1. HgZnSTe [P3m1], (11-20)-oriented surface, t_film = 8.6 Å: PBE+D3 EA 4.06 eV
2. GaIn2Se3 [P1], ultrathin sheet, thickness 1 layer: HSE06@PBE EA 3.88 eV
3. monoclinic NaOH [P21/m], (010)-oriented surface, t_film = 8.4 Å: DFT-PBEsol EA 1.48 eV
4. Bi3SbSe3Te3 [Cm], (010) surface, 4.2 Å film: DFT-PBE EA 3.20 eV
5. Sn2GeSe6 [P-31m], ultrathin sheet, thickness 1 layer: PBE+D3(BJ) EA 5.34 eV
6. Be2CaCS [P3m1], (11-20)-oriented surface, t_film = 6.9 Å: DFT-PBEsol EA 1.57 eV
7. GaInSe2 [Cm], ultrathin sheet, 2 layers thick: PBE+D3(BJ) (remark: doubtful) EA 4.42 eV
8. SnGe4Te5 [Cm], (010)-oriented surface, t_film = 6.3 Å: DFT-PBE (remark: doubtful: the cell's symmetry or starting geometry may have kept it from a lower structure) EA 4.25 eV
9. Al2Ga3P4As [Cm], (010)-oriented surface, t_film = 5.8 Å: DFT-PBEsol EA 5.12 eV
10. Mo2S3Se [Pm], sheet, 1 layer: DFT-r2SCAN (remark: doubtful) EA 4.06 eV
11. PbTe [P63/mmc], (010) surface, 15.5 Å film: revTPSS EA 4.25 eV; vs observed: PbTe (Fm-3m): electron affinity = 4.6 eV
12. AgO4I [I-42m], (110)-oriented surface, t_film = 14.7 Å: HSE06@PBE EA 6.01 eV
13. low cristobalite (SiO2), (100)-oriented surface, t_film = 12.6 Å: HSE06@PBE EA 3.79 eV; vs observed: SiO2 (amorphous): electron affinity = 0.9 eV (298 K)
14. Ga2NAs [P3m1], (11-20)-oriented surface, t_film = 7.3 Å: rSCAN EA 4.51 eV
15. P2Se3 [P21/c], ultrathin sheet, thickness 1 layer: r²SCAN+D3(BJ) EA 3.59 eV
16. TiO2 [Pnma], (010)-oriented surface, t_film = 3.8 Å: DFT-PBE EA 4.22 eV; vs observed: TiO2 (rutile, P42/mnm): electron affinity = 4 eV (single crystal, derived from Au barrier height, assuming effective mass 9 m0, Au Schottky barrier)
17. SnSiC2 [P63mc], (11-20) surface, 5.0 Å film: PBE0@PBE (remark: doubtful: the step to a band edge, which was taken from another method's bands, may not hold here) EA 4.07 eV
18. ZrHf2Se2S4, ultrathin sheet: HSE06@PBE EA 4.72 eV
19. diamond (C), (111)-oriented surface, H-capped slab of thickness 6.2 Å: DFT-PBEsol EA 0.91 eV
20. GaIn2P3 [I-4m2], (100)-oriented surface, t_film = 8.1 Å: DFT (LDA) EA 4.29 eV
21. RbYS2 [R-3m], (11-20) surface, 6.1 Å film: DFT-r2SCAN EA 2.09 eV
22. tetragonal SnO, ultrathin sheet, 2 layers thick: DFT (LDA) EA 3.94 eV; vs observed: SnO (P4/nmm): electron affinity = 3.8 eV (printed film about 4 nm thick, UPS)
23. WTeO6 [R-3], (10-10)-oriented surface, t_film = 5.9 Å: DFT-PBEsol EA 6.59 eV
24. Ga3N2As [Imm2], (100)-oriented surface, t_film = 3.4 Å: DFT-PBEsol EA 3.31 eV
25. Hf3S4Se2, ultrathin sheet: MS2 EA 5.05 eV
26. GeSi3C3Sn [R3m], (11-20)-oriented surface, t_film = 8.4 Å: DFT-r2SCAN EA 4.48 eV
27. Ti2N2O [Cmc21], (010) surface, 9.1 Å film: DFT-PBE EA 2.77 eV
28. HgCdS2, (11-20)-oriented slab, slab thickness ca. 8 Å, Miller indices {110} in the underlying cubic lattice, Se substitution at the outermost S positions: RPBE+D3 EA 4.35 eV
29. hexagonal-diamond Ge [P63/mmc], (10-10) surface, 10.4 Å film, hydrogen-capped: WC EA 3.45 eV
30. gamma-InSe, ultrathin sheet, 2 layers thick: PBE+D3(BJ) EA 4.59 eV; vs observed: InSe (layered, R3m): electron affinity = 4.45 eV (few layers)
31. SiCO4, (010)-oriented slab, slab thickness of about 8 Å, indexed in the ordered cell, O atoms nearest the surface replaced with Se: DFT-PBE EA 3.63 eV
32. Bi2Sb2S3Te3 [C2/m], ultrathin sheet, thickness 1 layer: HSE06@PBE EA 4.47 eV